CaLaRu2Ge2 in P4mm was studied in r2SCAN meta-GGA, where its N_3d(EF) of Ca in states/(eV·Ca atom) equals 0.54, its N_5d(EF) of La in states/(eV·La atom) equals 0.98, its N_4f(EF) of La in states/(eV·La atom) equals 0.083, its N_4d(EF) of Ru in states/(eV·Ru atom) equals 0.52, its N_4s(EF) of Ge in states/(eV·Ge atom) equals 0.014 and its N_4p(EF) of Ge in states/(eV·Ge atom) equals 0.35.
Within r2SCAN meta-GGA, Y3In11 in Immm is found to have a density of states at the Fermi level of 0.45 per eV per atom.
Ba2InGeSe5 in Cmc21, #36 was studied in r2SCAN+rVV10, where its cell volume per atom equals 28.8 Å³/atom.
Within r2SCAN + spin-orbit coupling, rhombohedral CaUO4 is found to have a valence-band spin splitting of 0.00 meV, an α (VB spin splitting) of 0.00 eV Å, a magnitude of the conduction-band spin splitting of 0.00 meV and a CB spin-splitting coefficient α of 0.00 eV Å.
double perovskite Ba2HoRuO6 was studied in r2SCAN meta-GGA, where its per-atom electron population of the occupied O(2p) states equals 5.0 and its occupied O 2p band center relative to the valence band maximum equals -2.56 eV.
Within r2SCAN meta-GGA, MgPt2Zn2 in P4/mbm, #127 is found to have a density of 11.8 g/cm3.
Within r2SCAN meta-GGA, Sc3ZnAl2 in P4/mmm, #123 is found to have an unscreened Drude plasma energy of 3.40 eV, a minimum unscreened plasma energy over polarizations of 2.78 eV, a ħω of the lowest plasmon of 14.12 eV, an opaque-surface solar absorptance α_sol of 45 %, a luminous transmittance T_lum for a 10 nm thin film of 20 % and a spectral extent of optical hyperbolicity of 0.00 eV.
Within r2SCAN meta-GGA, Ni4Pd4Cu5 in I4/m is found to have a formation energy of -0.02 eV atom⁻¹.
Experiment gives VSb2 (I4/mcm) a volume of 20.18 Å³/atom (293 K, diffraction). Within r2SCAN meta-GGA, VSb2 in I4/mcm, #140 is found to have a cell volume per atom of 21.4 Å³/atom.
WRu2P in P4/mmm, #123 was studied in r2SCAN meta-GGA, where its optical absorption per unit volume of a small spherical particle in water between 400 and 700 nm equals 8.4 μm²/μm³ and its optical absorption per unit volume of a small spherical particle in water between 700 and 1350 nm equals 3.9 μm²/μm³.
Within r2SCAN+rVV10, PtV2Te6 in C2/m, #12 is found to have a zz component of the V electric-field-gradient tensor in its principal axis system of 2.65 ×10²¹ V/m², an asymmetry parameter of the electric field gradient at V of 0.50, a modulus of the vanadium nuclear quadrupole coupling e²Qq/h of 3.34 MHz and a highest V NQR frequency of 0.696 MHz.
CuHgPtO4 in Imma, #74 was studied in r2SCAN meta-GGA, where its computed Eg (direct) equals 0.82 eV and its computed fundamental gap including spin–orbit effects equals 0.60 eV.